Simulation summary

When L12 LaTl3 (Pm-3m) is calculated with DFT-PBE, the unit-cell edge length a is 4.900 angstrom, the density is 10.61 g/cm3 and the avg. NN distance rNN is 3.465 angstrom. When it is measured, a = 4.803 Å (L1_2).
We ran DFT (r2SCAN) on CuZr (Cm) (+0.5% biaxial strain in the (001) plane) and found that its unit-cell edge length a is 6.602 angstrom, its unit-cell parameter b is 8.273 angstrom, its c-axis length is 5.236 angstrom, its density is 7.367 g/cm3, its avg. NN distance rNN is 2.636 angstrom and its shortest Zr–neighbor distance in the first coordination shell is 2.654 angstrom. Experimentally, unstrained CuZr (amorphous, metallic glass) has a density of 7.33 g/cm³.
When trigonal AuCu5I6 (P3m1) is calculated with DFT-PBEsol, the unit-cell edge length a is 4.246 angstrom, the c-axis length is 21.21 angstrom, the density is 6.397 g/cm3, the avg. NN distance rNN is 2.594 angstrom, the shortest Cu–neighbor distance in the first coordination shell is 2.573 angstrom and the maximum first-shell Cu–neighbour separation r_max is 2.599 angstrom.
When monoclinic ordered Hf0.5Zr0.5O2 (Pc) (-0.8% uniaxial deformation along [001]) is calculated with DFT-PBEsol, the unit-cell edge length a is 5.064 angstrom, the unit-cell parameter b is 5.048 angstrom, the c-axis length is 5.198 angstrom, the density is 8.341 g/cm3, the avg. NN distance rNN is 2.064 angstrom and the shortest O–neighbor distance in the first coordination shell is 2.033 angstrom.
We ran DFT-PBE on orthorhombic MnRuGe2Si2 (Cmce) and found that its unit-cell edge length a is 10.38 angstrom, its unit-cell parameter b is 8.164 angstrom and its c-axis length is 8.394 angstrom.
We ran DFT-PBEsol on trigonal InAlAsSb (P3m1) (under 4 GPa pressure) and found that its unit-cell edge length a is 4.206 angstrom, its c-axis length is 27.96 angstrom, its density is 5.249 g/cm3, its avg. NN distance rNN is 2.559 angstrom and its average distance from the In site to its 4 nearest neighbors is 2.661 angstrom.
When orthorhombic DyNi2As4 (Fddd) is calculated with DFT-PBE, the unit-cell edge length a is 5.587 angstrom, the unit-cell parameter b is 8.999 angstrom and the c-axis length is 21.62 angstrom.
We ran DFT (r2SCAN) on antifluorite magnesium stannide (under 4.5 GPa pressure) and found that its unit-cell edge length a is 6.570 angstrom, its density is 3.920 g/cm3, its avg. NN distance rNN is 2.845 angstrom, its shortest Mg–neighbor distance in the first coordination shell is 2.845 angstrom, its maximum first-shell Mg–neighbour separation r_max is 2.845 angstrom and its volume change is -7.827 %. In the lab, Mg2Sn (CaF2 type, Fm-3m) at ambient pressure shows a = 6.78 Å. In the lab, Mg2Sn (Fm-3m) at ambient pressure shows a density of 3.53 g/cm³ (298 K).
We ran DFT-PBE on rhombohedral Ti2CN (R-3m) ((0001) plane strained biaxially by -1%) and found that its unit-cell edge length a is 3.005 angstrom, its c-axis length is 29.92 angstrom, its density is 5.184 g/cm3, its avg. NN distance rNN is 2.122 angstrom, its shortest N–neighbor distance in the first coordination shell is 2.119 angstrom and its maximum first-shell N–neighbour separation r_max is 2.158 angstrom.
We ran DFT-PBEsol on orthorhombic PtPd5Si3 (Amm2) and found that its unit-cell edge length a is 3.519 angstrom, its unit-cell parameter b is 11.10 angstrom, its c-axis length is 6.449 angstrom, its density is 10.70 g/cm3 and its avg. NN distance rNN is 2.443 angstrom.
We ran DFT (r2SCAN) on NaHSeO4 (P21/c) (-1.2% uniaxial strain along [001]) and found that its unit-cell edge length a is 5.263 angstrom, its unit-cell parameter b is 7.931 angstrom, its c-axis length is 9.171 angstrom, its density is 3.111 g/cm3, its avg. NN distance rNN is 1.554 angstrom and its shortest O–neighbor distance in the first coordination shell is 1.009 angstrom. In experiments on NaHSeO4 (P21/c), a = 5.295, b = 7.873 Å (diffraction structure determination, on the paper's own axes).
We ran PBE+U on orthorhombic Li2NiFeF7 (Imma) and found that its unit-cell edge length a is 7.316 angstrom, its unit-cell parameter b is 10.36 angstrom and its c-axis length is 6.964 angstrom.